Computed values

GaBAs2 in P-4m2, -2.4% biaxial strain in the (001) plane
functional: r2SCAN
theoretical lowest direct band-gap energy E_dir: 0.975 eV

B2 CoAl
functional: CHGNet 0.3.0 (machine-learned potential)
cell volume per atom: 11.6 Å3/atom

rock-salt ScBi
functional: PBE
near-Fermi-level density of states (DOS, window half-width ≈ 0.2 eV): 0.196 states/eV per atom
average Fermi velocity: 6.390 10⁵ m/s

zinc-blende InP
functional: PBEsol
GH: 31.99 GPa
E_VRH: 82.64 GPa
elastic stiffness constant C11: 93.25 GPa
elastic stiffness constant C12: 52.50 GPa
elastic stiffness constant C44: 43.30 GPa
ν (Hill average): 0.292
measured: shear modulus = 34 GPa, Young's modulus = 92 GPa (zincblende, single crystal, 300 K, any direction within (111) plane, derived from measured elastic constants, ultrasound velocity), C11 = 101.1 GPa (298 K), C12 = 57.6 GPa (single crystal, 298 K), C44 = 45.6 GPa, Poisson's ratio = 0.36

RuNiSi2 in P4/mmm
functional: PBEsol
lowest zone-center optical phonon frequency (negative if imaginary): 127.4 cm^-1

W4Al2CN in P-3m1
functional: WC
near-Fermi-level density of states (DOS, window half-width ≈ 0.2 eV): 0.751 states/eV per atom

ScAl2N3 in P3m1
functional: GLLB-SC
me*: 1.11 m0

rock-salt LaS in Fm-3m, -2% biaxial strain in the (001) plane
functional: r2SCAN
theoretical Eg: 0.00 eV
measured: unstrained LaS (Fm-3m): band gap = 0 eV (a metal, no gap)

CaF2-type CoSi2, +0.75% uniaxial strain along [001]
functional: PBE+rVV10L
lowest zone-center optical phonon frequency (negative if imaginary): 321.9 cm^-1

TaNbC2 in R-3m
functional: rev-vdW-DF2
near-Fermi-level density of states (DOS, window half-width ≈ 0.2 eV): 0.334 states/eV per atom
average Fermi velocity: 7.670 10⁵ m/s

zinc-blende LiI
functional: PET-OMAD-S (machine-learned potential)
GH: 2.06 GPa
E_VRH: 5.91 GPa
ΔE relative to the B1 phase: 9.12 meV atom⁻¹
ν (Hill average): 0.433
polycrystalline longitudinal sound velocity: 2.226 km s⁻¹
vt (polycrystal): 0.766 km s⁻¹
measured: LiI (Fm-3m): Poisson's ratio = 0.264 (single crystal, 300 K), longitudinal speed of sound = 2.85 km/s (298 K), transverse speed of sound = 1.608 km/s (isotropic speed); LiI (NaCl structure, Fm-3m): Young's modulus = 27.45 GPa (polycrystal, 298 K, Voigt-Reuss-Hill average of single-crystal constants, from single-crystal elastic constants); LiI (rock salt, Fm-3m): shear modulus = 10.89 GPa (single crystal, 295 K, Hill average of single-crystal constants, ultrasonic pulse)

fluorite-type SrCl2 in Fm-3m
functional: PBE+D3(BJ)
theoretical Eg: 5.38 eV
measured: band gap = 7.5 eV (Cl K and L2)